DFT results

PET-OMAD-S (machine-learned potential) predicts that NbZrCN [#123] (P4/mmm order with 33% unlike pairs) has an atomic volume of 11.5 Å³/atom. PET-OMAD-S (machine-learned potential) gives Sn2Cu5Ag [#25] (-0.8% biaxial strain in the (001) plane) an atomic volume of 14.5 Å³/atom. PBEsol gives SnSiO4 [#4] (+1.5% uniaxial strain along [001]) an atomic volume of 18.2 Å³/atom. PBE predicts that Sc9W4Co [P63/mmc] has an atomic volume of 20.4 Å³/atom. In experiments on PtHf (Pm-3m), the volume is 16.85 Å³/atom (diffraction). PBEsol gives CrB-type PtHf an atomic volume of 18.2 Å³/atom. PET-MAD-S 1.6 (machine-learned potential) gives MoTi3Si3Ge [#25] (-1.2% biaxial strain in the (001) plane) an atomic volume of 14.6 Å³/atom. r2SCAN predicts that Pd2LaGe2 [#139] has an atomic volume of 19.5 Å³/atom. LDA predicts that B2 IrAl has an atomic volume of 13.1 Å³/atom. LAK predicts that CoPtPd2Si4 [Pm] has an atomic volume of 14.4 Å³/atom. LDA predicts that AlCoMnNb [#216] has an atomic volume of 12.4 Å³/atom. In experiments on Sb (R-3m) at ambient pressure, the volume is 29.99 Å³/atom (78 K, diffraction). PBE predicts that A7 antimony (at 6 GPa) has an atomic volume of 28.5 Å³/atom. PET-OMat-S (machine-learned potential) gives SnPbSeTe [#123] (at 1 GPa) an atomic volume of 31.1 Å³/atom. PET-MAD-S 1.6 (machine-learned potential) gives TaBi2S3 [#164] (at 1 GPa) (remark: doubtful: it relaxed to a cell whose proportions differ from the given one's by over 8%) an atomic volume of 21.5 Å³/atom. PBEsol predicts that pentatungsten trisilicide [#140] (+1% uniaxial strain along [001]) has an atomic volume of 14.3 Å³/atom. PBE predicts that SnSi3 [#42] has an atomic volume of 25.2 Å³/atom. GFN1-xTB (tight binding) gives SnGeSi4N8 [#6] an atomic volume of 11.8 Å³/atom. PBEsol predicts that Co7Hf4Ge6 [#229] (at 5 GPa) has an atomic volume of 13.3 Å³/atom. PBE gives PbGe7 [#156] an atomic volume of 26.1 Å³/atom. SevenNet-l3i5 (machine-learned potential) gives CuGeO2 [#129] (at 5 GPa) an atomic volume of 13.5 Å³/atom. SevenNet-0 (machine-learned potential) predicts that In3Ga2P5 [R3m] has an atomic volume of 24.2 Å³/atom. MACE-MPA-0+D3(BJ) (machine-learned potential) predicts that Cd3ZnS2Se2 [Cmm2] has an atomic volume of 25.4 Å³/atom. Measurements on unstrained C (Fmmm) find a volume of 8.74 Å³/atom (diffraction). GFN1-xTB (tight binding) predicts that carbon [#69] (-1% uniaxial strain along [100]) has an atomic volume of 8.5 Å³/atom. LDA predicts that GaBNAs [#187] has an atomic volume of 15.6 Å³/atom. PBEsol gives NiRhAl2 [P4/mmm] (at 12 GPa) an atomic volume of 11.8 Å³/atom. r2SCAN predicts that NbSi [#65] has an atomic volume of 15.7 Å³/atom. PBEsol predicts that Ir6ScBaSi4 [#191] (at 6 GPa) has an atomic volume of 16.0 Å³/atom. In the lab, Na2O (Fm-3m) shows a volume of 14.25 Å³/atom (diffraction). RPBE predicts that disodium oxide [#224] has an atomic volume of 22.5 Å³/atom. PBEsol gives Ge4TiSnO8 [P2/m] an atomic volume of 14.0 Å³/atom. PBE predicts that AlGaSe3 [#161] has an atomic volume of 21.7 Å³/atom. rev-vdW-DF2 gives MoSnSeTe3 [#156] an atomic volume of 27.2 Å³/atom. Measurements on ZrO2 (P21/c) find a volume of 11.72 Å³/atom (diffraction). PBE gives monoclinic ZrO2 [P21/c] an atomic volume of 12.0 Å³/atom. MACE-MPA-0 (machine-learned potential) gives Ta2RuFe [P4/mmm] an atomic volume of 15.1 Å³/atom.